DFT results

monoclinic InAlBN3 (space group Cm, monoclinic)
functional: PBEsol
computed band gap: 1.74 eV

triclinic Na4NiTeO6 (space group P-1, triclinic)
functional: PBE+U
formation energy: -1.81 eV per atom

tetragonal Ti2AlCu (space group P4/mmm, tetragonal)
functional: PET-OMat-S (machine-learned potential)
lowest optical phonon at the zone centre (negative if imaginary): 151.1 cm⁻¹

tetragonal La2Mn3AuSi4 (space group P-4m2, tetragonal)
functional: PET-OMat-S (machine-learned potential)
formation energy: -0.57 eV per atom

BaCaZr2O6 (space group I-42m), on the lattice of BaSrZr2O6
functional: PBE
mean distance to the nearest neighbour: 2.235 Å
mean distance from the Ca site to its 8 nearest neighbours: 2.738 Å

CsCl-type iron monoaluminide, (110) in-plane biaxial strain of -1%
functional: MACE-MPA-0 (machine-learned potential)
energy relative to the unstrained cell: 2.569 meV/atom
mean in-plane stress, positive in tension: -3.666 GPa

MgZn4S5 (space group R3m)
functional: optB88-vdW
computed smallest direct gap: 2.426 eV

monoclinic ordered Hf0.5Zr0.5O2 (space group Pc, monoclinic)
functional: PW91
formation energy: -3.57 eV per atom

trigonal TaMoS2Se2 (space group P3m1, trigonal)
functional: LAK
remark: doubtful: it includes the strain energy of another functional's geometry
formation energy: -0.86 eV per atom

tetragonal In2AlAs3 (space group I-4m2, tetragonal), under uniaxial strain of -2% in the [110] direction
functional: r²SCAN
lowest optical phonon at the zone centre (negative if imaginary): 52.85 cm⁻¹

alpha-tungsten disilicide, (001) in-plane biaxial strain of +2%
functional: PBEsol
density of states within about 0.2 eV of the Fermi level: 0.087 states/eV per atom
energy relative to the unstrained cell: 16.76 meV/atom
mean in-plane stress, positive in tension: 9.781 GPa

Sc2In2GaN5 (space group Cm), +1.5% shear strain between [100] and [010]
functional: MACE-MPA-0 (machine-learned potential)
energy relative to the unstrained cell: 0.571 meV/atom
shear stress: 1.036 GPa

orthorhombic zirconium germanate (space group Cmmm, orthorhombic)
functional: PBE+U
mean electron effective mass: 0.36 electron masses

rhombohedral CuBiNCl (space group R3m, rhombohedral)
functional: rev-vdW-DF2
computed band gap: 0.32 eV

LaH2 (space group Fm-3m), on the lattice of LuH2
functional: r²SCAN
remark: doubtful
lowest optical phonon at the zone centre (negative if imaginary): 1217 cm⁻¹

rhombohedral ordered Sc0.5In0.5N (space group R-3m, rhombohedral), under biaxial strain of -3.6% in the (0001) plane, other dimensions fixed
functional: PBEsol
remark: without LO-TO splitting
highest zone-center phonon frequency: 642 cm⁻¹

trigonal PbSiP2 (space group P3m1, trigonal)
functional: PBEsol
density: 4.720 g/cm³
mean distance to the nearest neighbour: 2.352 Å
lattice constant a: 3.724 Å
lattice constant c: 8.708 Å
mean distance from the P site to its first shell of neighbours: 2.315 Å

rhombohedral CaSrNF (space group R3m, rhombohedral), (0001) in-plane biaxial strain of +1%
functional: vdW-DF-cx
energy relative to the unstrained cell: 1.723 meV/atom
mean in-plane stress, positive in tension: 1.545 GPa

trigonal SnPt2S6 (space group P-31m, trigonal), (0001) in-plane biaxial strain of +2%
functional: PBE+D3(BJ)
remark: without LO-TO splitting
highest zone-center phonon frequency: 323 cm⁻¹

rhombohedral ordered Ta0.25Nb0.75N (space group R-3m, rhombohedral), P = 2 GPa
functional: revTPSS
density of states within about 0.2 eV of the Fermi level: 0.433 states/eV per atom

rhombohedral CsPt2Se3 (space group R-3m, rhombohedral), (0001) in-plane biaxial strain of -0.5%
functional: PBE
lattice constant a: 7.511 Å
lattice constant c: 21.96 Å
density: 7.057 g/cm³
mean distance to the nearest neighbour: 2.674 Å
shortest distance from Pt to its first shell of neighbours: 2.474 Å
longest distance from Pt to its first shell of neighbours: 2.544 Å

Na2LiAlF6 (space group Fm-3m)
functional: PBEsol
volume: 10.7 Å³ per atom
expt.: Na2LiAlF6 (P21/c): volume = 10.65 Å³/atom (diffraction)

rhombohedral Nb2CN (space group R-3m, rhombohedral), (0001) in-plane biaxial strain of -0.75%
functional: PBEsol
lattice constant a: 3.097 Å
lattice constant c: 61.65 Å
density: 8.241 g/cm³
mean distance to the nearest neighbour: 2.189 Å
shortest distance from C to its first shell of neighbours: 2.184 Å
longest distance from C to its first shell of neighbours: 2.221 Å

tetragonal Sr2FeTaO6 (space group P4/mmm, tetragonal)
functional: LDA
density of states within about 0.2 eV of the Fermi level: 0.269 states/eV per atom
spin polarisation near the Fermi level: -43.01 %
largest spin moment on one atom: 3.112 μB

cubic AgCuNiSn (space group F-43m, cubic)
functional: PET-OMat-S (machine-learned potential)
volume: 15.5 Å³ per atom

trigonal PbSi5C5Sn (space group P3m1, trigonal)
functional: rev-vdW-DF2
density of states within about 0.4 eV of the Fermi level: 0.132 states/eV per atom

GeSiO4 (space group C2), -4.5% uniaxial strain along [001]
functional: PBE+D3
volume: 14.5 Å³ per atom

trigonal Cd2AsI (space group P3m1, trigonal)
functional: PBEsol
remark: doubtful
volume: 28.2 Å³ per atom

rhombohedral RuFe3Si4 (space group R3, rhombohedral)
functional: PET-OMat-S (machine-learned potential)
volume: 11.6 Å³ per atom

CaLa2CrO6 (space group R-3)
functional: PBEsol+U
net magnetic moment: 0.20 μB per atom

SnGeSi2O8 (space group Cmm2), -2% biaxial strain in the (001) plane
functional: r²SCAN
longest distance from O to its first shell of neighbours: 2.186 Å
strain normal to the (001) plane: 1.244 %

Pt4GeV (space group P-6m2), -1.2% biaxial strain in the (0001) plane
functional: PBEsol
net magnetic moment: 0.22 μB per atom